{"compound": "orthorhombic BiTlPt2Ra6", "space_group": "Pmn21", "method": "r²SCAN+rVV10", "calculated energy gap [eV]": 0.00}
{"compound": "trigonal Cu2SrBaAs2", "space_group": "P-3m1", "method": "Meep, on r²SCAN", "extinction ratio of the wire-grid polariser at a wavelength of 365 nm [dB]": 20.8, "wire-grid polarizer transmittance at 365 nm [%]": 66}
{"compound": "cubic Al2PdRh", "space_group": "Fm-3m", "method": "r²SCAN, from the optical spectrum", "ω_p,intra [eV]": 6.86}
{"compound": "cubic Cs4SiTe4", "space_group": "P-43n", "method": "r²SCAN+rVV10", "atomic volume [A^3/atom]": 47.5, "measured": "volume 47.64 Å³/atom (293 K, diffraction)"}
{"compound": "monoclinic Sn4Li6S5", "space_group": "C2/m", "method": "r²SCAN+rVV10", "calculated energy gap [eV]": 0.21}
{"compound": "trigonal HfGe2N4", "space_group": "P-3m1", "method": "r²SCAN with the gap of HSE06, with independent particles", "optical constant k of the film at 193 nm": 0.84, "real part of the film's complex refractive index at 193 nm": 2.63}
{"compound": "(1 0 1) triclinic NbNOF6 surface", "space_group": "P-1", "method": "r2SCAN", "surface energy per unit area [J/m2]": 0.12}
{"compound": "KAgGeS3", "space_group": "Pc", "method": "revTPSS", "heat of formation [eV atom⁻¹]": -0.57}
{"compound": "Ca4Zn2Te3", "space_group": "P-3m1", "method": "vdW-DF-cx", "mass density [g/cc]": 4.42, "decomposition energy ΔE_d (compound minus competing phases) [meV per atom]": 71, "density of states at the Fermi level [per eV per atom]": 0.39}
{"compound": "(10-14) rhombohedral IrKSe2 surface", "space_group": "R-3m", "method": "r²SCAN+rVV10", "surface energy per unit area [J/m2]": 0.67}
{"compound": "rhombohedral IrRhNdLaO6", "space_group": "R3", "method": "r2SCAN", "mass density [g/cc]": 9.09, "decomposition energy ΔE_d (compound minus competing phases) [meV per atom]": 63}
{"compound": "trigonal Mg8ScN2", "space_group": "P-3m1", "method": "phonons alone in r²SCAN, at 300 K", "electron mean free path λ at room temperature (r2SCAN) [nm]": 18.5}
{"compound": "orthorhombic Ti3Sc2O9", "space_group": "Cmcm", "method": "r2SCAN", "heat of formation [eV atom⁻¹]": -3.50}
{"compound": "tetragonal In2TlS4", "space_group": "I-4", "method": "r2SCAN", "root mean square Fermi velocity [10⁵ m/s]": 2.75, "ħω_p,a [eV]": 2.21, "b-axis plasma frequency [eV]": 2.21, "plasma frequency ω_p along c [eV]": 0.86}
{"compound": "tetragonal TaTiC2", "space_group": "P42/mmc", "method": "r2SCAN", "net spin moment [Bohr magnetons per atom]": 0.00}
{"compound": "triclinic Sn2ZnCl6", "space_group": "P-1", "method": "r2SCAN", "G [GPa]": 6, "Young's modulus [GPa]": 17}
{"compound": "tetragonal CuSi2BAs4", "space_group": "I-4", "method": "r2SCAN", "calculated energy gap [eV]": 0.41}
{"compound": "monoclinic HfYBaN3", "space_group": "C2/c", "method": "HSEsol", "atomic volume [A^3/atom]": 16.6}
{"compound": "tetragonal ZnSiSb2", "space_group": "I-42d", "system": "temperature: 300", "method": "r2SCAN", "κ_ph ∥ c (300 K, BTE, r2SCAN) [W m⁻¹ K⁻¹]": 19.78}
{"compound": "monoclinic BiKO2", "space_group": "C2/c", "method": "r²SCAN+rVV10", "G [GPa]": 21, "Young's modulus [GPa]": 54}
{"compound": "orthorhombic Th2BiLa2SbO2NH", "space_group": "Pmm2", "method": "HSE06", "atomic volume [A^3/atom]": 21.3}
{"compound": "hexagonal W3V2Si3C", "space_group": "P63/mcm", "method": "r2SCAN", "G [GPa]": 143, "Young's modulus [GPa]": 359}
{"compound": "orthorhombic OsSi2", "space_group": "Cmce", "method": "DD-r²SCANH with spin-orbit coupling", "smallest vertical gap relative to the band gap E_g, both from DD-r2SCANH [eV]": 0.14}
{"compound": "tetragonal BeKP", "space_group": "P4/nmm", "system": "temperature: 300", "method": "Boltzmann equation in PET-MAD, on a structure that the potential relaxed and DFT didn't", "average lattice thermal conductivity at room temperature from the Boltzmann transport equation with a machine-learned potential [W m⁻¹ K⁻¹]": 9.46, "lattice thermal conductivity (LTC) along the highest-LTC direction, MLFF-based BTE, 300 K [W m⁻¹ K⁻¹]": 12.16, "smallest principal value of the MLIP-based BTE lattice thermal conductivity tensor at room temperature [W m⁻¹ K⁻¹]": 4.06, "κ_L anisotropy (max/min) at room temperature from the phonon BTE with an ML potential": 2.99, "mean phonon thermal conductivity κ_ph at room temperature for isotopically pure material (Boltzmann transport, machine-learned force field) [W m⁻¹ K⁻¹]": 9.57, "mean frequency-normalised phonon linewidth at room temperature from MLIP-based Boltzmann transport [%]": 1.50}
{"compound": "tetragonal ScSiSe", "space_group": "P4/nmm", "method": "PBEsol", "net spin moment [Bohr magnetons per atom]": 0.00}
{"compound": "tetragonal Ag2SrSiS4", "space_group": "I-42m", "method": "r2SCAN", "net spin moment [Bohr magnetons per atom]": 0.00}
{"compound": "triclinic V4Hf3O16", "space_group": "P-1", "method": "r²SCAN+U", "G [GPa]": 53, "Young's modulus [GPa]": 140}
{"compound": "tetragonal SnGa2ZnP4", "space_group": "I-42m", "method": "HSE06+D3", "heat of formation [eV atom⁻¹]": -0.37}
{"compound": "tetragonal Nb5Si3", "space_group": "I4/mcm", "method": "r2SCAN", "root mean square Fermi velocity [10⁵ m/s]": 3.39, "ħω_p,a [eV]": 3.06, "b-axis plasma frequency [eV]": 3.06, "plasma frequency ω_p along c [eV]": 2.84}
{"compound": "rhombohedral KCsSb", "space_group": "R-3m", "method": "r²SCAN+rVV10", "calculated lowest direct bandgap [eV]": 0.71}
{"compound": "Y6FeSb2", "space_group": "P-62m", "system": "wavelength: 555, thickness: 10", "method": "r²SCAN, for the best-conducting or the mean polarisation", "remark": "above a zero of ε1 at 0.35 eV that is too damped to count", "lowest plasmon energy (best-conducting or mean polarization) [eV]": 13.88}
{"compound": "tetragonal Be2Co4GeSi", "space_group": "P4/mmm", "method": "r2SCAN", "atomic volume [A^3/atom]": 9.8}